Simulation summary

compound; symmetry; system; method; remark; result; lab value
CuMgRbSe₂; Cmme; -; r²SCAN; doubtful; hole effective mass (harmonic mean over directions) 1.250 mₑ; -
SnNi₄Lu; Cmmm; -; PET-OMat-S (machine-learned potential); -; atomic volume 14.9 Å³/atom; SnNi4Lu (F-43m): volume 14.18 Å³/atom (diffraction)
SnPb₄S₃Se₂; I4mm; -; r²SCAN; -; ΔEf -0.63 eV/atom; -
Al4GaP4As; Imm2; -; HSE12s; -; calculated bandgap energy 2.17 eV; -
MgBaCO₃F₂; P6₃/m; -; r²SCAN; -; calculated bandgap energy 6.47 eV; -
InCu₂Rh; P4/mmm; -; GGA-PBEsol; -; atomic volume 14.0 Å³/atom; -
FeB-type hafnium monosilicide; Pnma; -; LDA; -; density of states N(E) averaged over approximately EF ± 0.4 eV 0.282 states/eV per atom; -
MoPt2-type Ni₂V; -; under uniaxial strain of +1% in the [001] direction; HSE; -; atomic volume 11.0 Å³/atom; unstrained Ni2V (Immm): volume 11.57 Å³/atom (diffraction)
Cu₄AgLi₅; Cmmm; under uniaxial strain of -2.25% in the [100] direction; MACE-MPA-0 (machine-learned potential); -; lowest ω_opt(Γ) (< 0 if imaginary) 58.72 cm⁻¹; -
A15 PtTi₃; -; at a pressure of 4.5 GPa; rVV10; -; atomic volume 15.8 Å³/atom; PtTi3 (Pm-3n) at ambient pressure: volume 15.91 Å³/atom (diffraction)
zinc monoxide; P3m1; +2.4% biaxial strain parallel to (0001); HSE; without LO-TO splitting; top zone-centre optical mode 554 cm⁻¹; unstrained ZnO (P63mc): highest zone-centre phonon 551.7 cm⁻¹ (single crystal, 10 K, inelastic neutron scattering)
SrZrO2Se; P4mm; -; HSE; doubtful; hole effective mass (harmonic mean over directions) 0.958 mₑ; -
SnNaAs; P3m1; -; GGA-PBEsol; doubtful; "direction-averaged optical dielectric constant 12.91; isotropic average of the lattice thermal conductivity tensor at room temperature 2.044 W m-1 K-1; κL perpendicular to c at room temperature 2.529 W m-1 K-1; phonon thermal conductivity along the c-axis at room temperature 1.074 W m-1 K-1; lattice thermal conductivity (κxx + κyy + κzz)/3 at room temperature with one isotope per element 2.071 W m-1 K-1; zero-frequency electronic refractive index (directional average) 3.593"; -
ordered Ge₀.₇₅Si₀.₂₅; R3m; -1% biaxial strain parallel to (0001); r²SCAN; -; atomic volume 21.7 Å³/atom; -
CuNi₂PdSc₄; R3̄m; (101̄0) plane strained biaxially by +1%, remaining dimensions unchanged; HSE; -; "density of states N(E) averaged over approximately EF ± 0.2 eV 0.483 states/eV per atom; E(ε) − E(0) 2.561 meV atom⁻¹; mean in-plane stress σ∥ (positive = tensile) 2.346 GPa"; -
NbYGe; P4/nmm; -; OFR2; -; density of states N(E) averaged over approximately EF ± 0.2 eV 1.054 states/eV per atom; -